DFT results

Q: What does MACE-MPA-0 (machine-learned potential) give for HgCuSTe in P-4m2?
A: The energy of formation is -0.12 eV/atom.

Task: estimate the SevenNet-l3i5 (machine-learned potential) result for CoNiSi2 in Pmn2_1 (+1.5% biaxial strain parallel to (100)) (remark: doubtful: it relaxed to a cell whose proportions differ from the given one's by over 8%).
Answer: volume 11.9 Å³/atom

Q: What does PBEsol+D3(BJ) give for Ga4SbAs3 in P-43m?
A: The bulk modulus is 70 GPa.

Task: estimate the HSE06@PBE result for MgInAlO4 in Imma (+2% [001] uniaxial strain).
Answer: computed smallest direct gap 4.292 eV

Task: estimate the HSE06@PBE result for an isolated sheet of In3Se2S (isotropic in-plane strain of +1%) (remark: doubtful).
Answer: electron affinity 4.39 eV

Task: estimate the r2SCAN meta-GGA result for Y2Ni2SiTe in R3m.
Answer: computed smallest direct gap 0.916 eV

Task: estimate the DFT (PBEsol) result for Ac2ZnGe in Fm-3m (on the lattice of Ac2ZnSn).
Answer: elastic constant C44 19.04 GPa, Poisson's ratio (Hill average) 0.287, longitudinal speed of sound in a polycrystal 2.705 km/s, transverse speed of sound in a polycrystal 1.478 km/s and elastic Debye temperature 156.6 K

Task: estimate the WC result for Sc3LaB in Pm-3m (remark: without LO-TO splitting).
Answer: top optical phonon 425 cm-1

Q: What does PBE0@PBE give for a sheet of BiSb3S6 (+1% uniaxial strain in its plane, at right angles to a shortest lattice vector) (remark: doubtful)?
A: The ionization energy is 6.26 eV.

Q: What does HSE06 hybrid DFT give for a sheet of Mn2AsPS6 (+1.5% biaxial strain in its plane)?
A: The net moment is 0.80 μB/atom.

Task: estimate the DFT-LDA result for In5N2As3 in R3m (+1.6% uniaxial deformation along [0001], cell otherwise fixed).
Answer: density of states within about 0.2 eV of the Fermi level 0.162 states/eV per atom

Task: estimate the PET-MAD-S 1.6 (machine-learned potential) result for HZO in P-4m2 (+2.4% [001] uniaxial strain).
Answer: volume 11.4 Å³/atom

Task: estimate the PET-OMat-S (machine-learned potential) result for Sc5In2N7 in C2/m (C2/m order with 38% unlike pairs).
Answer: bulk modulus 181 GPa

Task: estimate the PET-OMat-S (machine-learned potential) result for HfZr2NbO8 in P-4m2.
Answer: volume 11.3 Å³/atom

Task: estimate the DFT (PBE) result for KIrMnAs2 in I-4m2 (remark: doubtful: it includes the strain energy of another functional's geometry).
Answer: energy of formation -0.40 eV/atom

Task: estimate the revPBE result for CsCd4As3 in P4/mmm.
Answer: volume 29.1 Å³/atom
In the lab, it shows a volume of 27.29 Å³/atom (200 K, diffraction).